Relaxed structures from a DFT study of Bi on Zr's site in Pb2ZrTiO6 (R3m)

They can include metastable forms and reference structures, such as a clean host or a free molecule. Learned potentials proposed many of the starting structures, and made any amorphous part.

A periodic cell (BiO36Pb12Ti6Zr5, charge -1), relaxed in r2SCAN with forces of up to 0.20 eV/Å left:
60
Lattice="5.7339 -6.621 -4.7477 -2.867 8.2762 -4.7477 5.7339 6.621 4.7477" pbc="T T T"
O 3.906 2.518 -7.565
Ti 2.86 1.636 -6.222
O 5.578 -1.642 -5.323
O 4.32 0.933 -5.261
O 2.637 3.296 -5.289
O 4.361 5.694 -5.295
O 1.491 5.893 -5.318
O 7.253 5.962 -5.283
Pb 5.75 3.275 -4.762
Zr 5.733 -0.027 -3.876
Zr 2.879 4.949 -3.879
Zr 8.588 4.969 -3.869
O 3.043 -3.254 -2.862
O 4.15 -0.822 -2.889
O 5.914 1.75 -2.933
O 4.298 3.916 -2.889
O 6.986 4.2 -2.895
O 1.219 4.29 -2.913
O 7.178 -0.943 -2.819
O 3.046 6.646 -2.842
O 8.673 6.68 -2.824
O 1.549 8.745 -2.829
O 7.069 8.872 -2.841
O 4.159 9.123 -2.838
Pb 8.612 1.598 -2.472
Pb 0.059 6.555 -2.457
Pb 5.728 6.68 -2.456
Pb 5.624 -3.329 -2.447
Pb 2.915 1.681 -2.444
Ti 2.849 -1.683 -1.528
Ti 8.578 -1.656 -1.495
Ti -0.039 3.317 -1.529
Ti 5.767 3.32 -1.51
Ti 2.862 8.279 -1.496
O 2.713 -0.064 -0.68
O 4.453 2.282 -0.703
O 1.491 2.664 -0.734
O 8.484 0.035 -0.562
O 7.237 2.611 -0.557
O 7.202 7.283 -0.554
O 4.353 7.483 -0.561
O 4.358 12.266 -0.563
O 10.114 2.378 -0.53
O 5.568 4.922 -0.53
O 1.514 7.275 -0.542
O 2.719 9.898 -0.534
Pb 8.601 4.972 -0.08
Pb 2.917 5.063 -0.059
Pb 5.734 9.964 -0.074
Pb 5.712 -0.045 -0.036
Pb 11.372 -0.017 -0.017
Zr 8.558 1.637 0.863
Bi 2.836 1.668 0.906
Zr 5.746 6.648 0.872
O 5.836 8.415 1.838
O 3.146 3.622 1.925
O 7.148 5.537 1.856
O 4.147 5.988 1.914
O 4.289 10.618 1.889
Pb 5.717 3.397 2.303

A periodic cell (BiO36Pb12Ti6Zr5, charge -1), relaxed in r2SCAN with forces of up to 0.16 eV/Å left:
60
Lattice="5.7339 -6.621 -4.7477 -2.867 8.2762 -4.7477 5.7339 6.621 4.7477" pbc="T T T"
O 4.003 2.391 -7.559
Ti 2.882 1.628 -6.222
O 5.683 -1.635 -5.332
O 4.274 0.829 -5.252
O 2.742 3.299 -5.294
O 1.443 5.784 -5.333
O 4.294 5.796 -5.286
O 7.214 5.895 -5.288
Pb 5.749 3.266 -4.759
Pb 2.851 8.229 -4.756
Pb 8.483 8.25 -4.739
Zr 5.732 -0.03 -3.878
Zr 2.879 4.944 -3.885
Zr 8.586 4.969 -3.869
O 4.215 -0.933 -2.892
O 5.794 1.747 -2.925
O 4.358 4.006 -2.902
O 7.041 4.102 -2.904
O 1.271 4.199 -2.9
O 7.138 8.977 -2.851
O 7.241 -0.842 -2.829
O 2.9 6.654 -2.85
O 8.553 6.679 -2.826
O 1.609 8.891 -2.82
O 4.232 9.007 -2.84
Pb 8.61 1.585 -2.461
Pb 5.585 -3.344 -2.445
Pb 2.921 1.69 -2.444
Pb 0.098 6.525 -2.446
Pb 5.727 6.701 -2.444
Ti 2.849 -1.676 -1.536
Ti 8.559 -1.667 -1.495
Ti -0.044 3.304 -1.532
Ti 5.767 3.333 -1.512
Ti 2.858 8.299 -1.49
O 2.871 -0.051 -0.695
O 4.375 2.411 -0.705
O 1.425 2.536 -0.738
O 8.58 0.043 -0.568
O 7.184 2.516 -0.561
O 4.307 7.4 -0.561
O 7.142 7.381 -0.561
O 4.299 12.353 -0.575
O 10.047 2.462 -0.542
O 5.681 4.947 -0.548
O 1.474 7.35 -0.54
O 2.826 9.912 -0.529
Pb 8.606 4.954 -0.075
Pb 5.735 9.969 -0.062
Pb 2.922 5.078 -0.031
Zr 8.554 1.64 0.854
Bi 2.835 1.665 0.907
Zr 5.751 6.65 0.861
O 5.724 8.415 1.835
O 8.67 3.371 1.88
O 2.995 3.593 1.94
O 7.2 5.62 1.86
O 4.211 5.87 1.908
O 4.35 10.718 1.881
Pb 5.699 3.44 2.311
